Simulation summary

## Hf2ZrO (Cc, No. 9)
DFT-HSE06 results
calculated band gap: 0.00 eV

## Ba2SrCoSe6 (Fm-3m)
DFT-HSE06 results
calculated band gap: 0.00 eV

## In3GaP4 (R-3m, No. 166), at 1.5 GPa
DFT-HSE06 results
calculated band gap: 0.00 eV
experimental value: In0.75Ga0.25P (P63mc): band gap 1.6 eV (nanostructure, 10 K, photoluminescence assigned to band-to-band emission)

## YCrNi4 (F-43m, No. 216)
DFT-PBEsol results
calculated band gap: 0.00 eV

## Mg2PdGaO6 (R3, No. 146)
optB86b-vdW results
calculated band gap: 0.00 eV

## CoGe (P63/mmc)
DFT-PBEsol results
calculated band gap: 0.00 eV
experimental value: CoGe (P213): band gap 0 eV (metallic, no gap)

## C7H3F2P (P21/m, No. 11)
PBEsol0 results
calculated band gap: 4.16 eV

## Ru2Te (P63/mmc, No. 194)
DFT-HSE06 results
calculated band gap: 0.00 eV

## S (R-3m), at 1.5 GPa
SCAN+rVV10 results
calculated band gap: 0.00 eV
experimental value: S (Fddd) at ambient pressure: band gap 2.6 eV (300 K)

## CN2OSe2 (P212121, No. 19)
HSE06+D3(BJ) results
calculated band gap: 1.86 eV

## thallium hexachlorostannate (Fm-3m, No. 225)
HSE06@PBE results
calculated band gap: 3.41 eV

## Ta3Ru4Zn (R-3m)
DFT-HSE06 results
calculated band gap: 0.00 eV

## La2Bi4O9 (C2)
EV93 results
calculated band gap: 1.96 eV

## MgNb3Ir2NiIn2 (Amm2, No. 38)
DFT-r2SCAN results
calculated band gap: 0.00 eV

## NbNO2F6 (C2/m, No. 12), at 1 GPa
HSE06+D3 results
calculated band gap: 6.07 eV

## BaSrLaNbO6 (Cm, No. 8)
B1WC results
calculated band gap: 4.68 eV

## Ti6O (P-31m, No. 162)
PBEsol+U results
calculated band gap: 0.00 eV

## RhCuF6 (C2/m, No. 12), C2/m order with 100% unlike pairs
DFT (LDA) results
calculated band gap: 0.00 eV

## ScHfNO2 (I212121, No. 24)
PBE0 results
calculated band gap: 4.29 eV

## K3SbO4 (P-43n, No. 218), -1.5% biaxial strain in the (001) plane
DFT-HSE06 results
calculated band gap: 4.44 eV

## SrPbPI (Pmm2)
HISS results
calculated band gap: 0.77 eV

## GdNiSi (I41md, No. 109)
DFT-HSE06 results
calculated band gap: 0.00 eV

## Ti4C3O (Cmmm)
HSEsol results
calculated band gap: 0.00 eV

## indium vanadate (Cmcm, No. 63), +2% biaxial strain in the (001) plane
DFT-PBEsol results
calculated band gap: 3.05 eV